Hf2ZrVO8 (hafnium zirconium vanadium oxide) [Cmmm, #65], -3.6% biaxial strain in (001), no Poisson relaxation by PBEsol+U → largest local magnetic moment (spin contribution) 0.960 Bohr magnetons
Ca-V-Pt compound CaVPt [Pbcm, #57] by GGA-PBE → largest local magnetic moment (spin contribution) 1.200 Bohr magnetons
KNa3NiO3 (potassium sodium nickel oxide) [Cc, #9] by PBE+U → largest local magnetic moment (spin contribution) 1.620 Bohr magnetons
InCrO3 (indium chromium oxide) [Pnma, #62] by PBE+U → largest local magnetic moment (spin contribution) 2.910 Bohr magnetons; vs experimental value: ordered moment 2.5 μB (for Cr, 1.5 K, neutron powder diffraction)
Cs2Cu3FeO4 [Ibam] by PBE+U → largest local magnetic moment (spin contribution) 4.060 Bohr magnetons
TiVO4 (titanium vanadium oxide) [P2_1/m, #11], -4.5% biaxial strain in (100), no Poisson relaxation by PBE+U → largest local magnetic moment (spin contribution) 1.005 Bohr magnetons
NiPS3, 2D sheet by PBE+U (remark: not the ground state) → largest local magnetic moment (spin contribution) 1.433 Bohr magnetons
LiV2O4 (lithium vanadium oxide) [P2_1/m, #11] by r²SCAN → largest local magnetic moment (spin contribution) 1.437 Bohr magnetons
ilmenite-type MnSnO3 by PBE+U (remark: not the ground state) → largest local magnetic moment (spin contribution) 4.515 Bohr magnetons
CdMnTiO4 [Imma] by PBE+U → largest local magnetic moment (spin contribution) 4.580 Bohr magnetons
Cu3ZnV8O16 [C2] by r²SCAN → largest local magnetic moment (spin contribution) 1.710 Bohr magnetons
CeAgCuGe2 (cerium silver copper germanide) [I-4m2, #119], +1% biaxial strain in (001), no Poisson relaxation by GGA-PBE → largest local magnetic moment (spin contribution) 0.678 Bohr magnetons, E_strain 2.354 meV atom⁻¹, average in-plane stress (tensile positive) 1.827 GPa
Rb2CuCl4 (rubidium copper chloride) [Cmce, #64], +2% biaxial strain in (001), no Poisson relaxation by GGA-PBEsol → largest local magnetic moment (spin contribution) 0.503 Bohr magnetons, E_strain 2.152 meV atom⁻¹, average in-plane stress (tensile positive) 0.712 GPa
double perovskite Ba2MnMoO6 by GGA-PBEsol → largest local magnetic moment (spin contribution) 4.146 Bohr magnetons; vs experimental value: ordered moment 3.87 μB (for Mn, 1.5 K, neutron powder diffraction)
Cd3MnTe4 (cadmium manganese telluride) [Pmm2, #25], (001) in-plane biaxial strain of +3% by B3LYP → largest local magnetic moment (spin contribution) 4.443 Bohr magnetons
BaMnSb2 (barium manganese antimonide) [I4/mmm, #139], (001) in-plane biaxial strain of -1% by GGA-PBE → largest local magnetic moment (spin contribution) 3.757 Bohr magnetons, E_strain 1.502 meV atom⁻¹, average in-plane stress (tensile positive) -0.802 GPa; vs experimental value: BaMnSb2 (I4/mmm): ordered moment 3.95 μB (for Mn, at 4 K, by neutron diffraction, on a single crystal)
K2TlCrF6 [Fm-3m] by GGA-PBEsol → largest local magnetic moment (spin contribution) 2.389 Bohr magnetons
MnBr2 [C2/m], at 0.5 GPa by r2SCAN+rVV10 → largest local magnetic moment (spin contribution) 4.490 Bohr magnetons; vs experimental value: MnBr2 (trigonal, P-3m1) at ambient pressure: ordered moment 5 μB (for Mn, 1.35 K)
Ba4TiV2O10 [I4/mmm] by r²SCAN → largest local magnetic moment (spin contribution) 0.990 Bohr magnetons
AgCoSiO4 [C222_1, #20] by r²SCAN → largest local magnetic moment (spin contribution) 3.000 Bohr magnetons
CaNiSb (calcium nickel antimonide) [I4_1md, #109] by GGA-PBE → largest local magnetic moment (spin contribution) 0.000 Bohr magnetons
Rb3VO3F2 [Fmm2, #42] by PBE+U → largest local magnetic moment (spin contribution) 0.000 Bohr magnetons
MnNi4B2Si [I4/mcm, #140] by GGA-PBE → largest local magnetic moment (spin contribution) 2.210 Bohr magnetons
VCrCl6 (vanadium chromium chloride), 2D sheet by GGA-PBEsol → largest local magnetic moment (spin contribution) 2.862 Bohr magnetons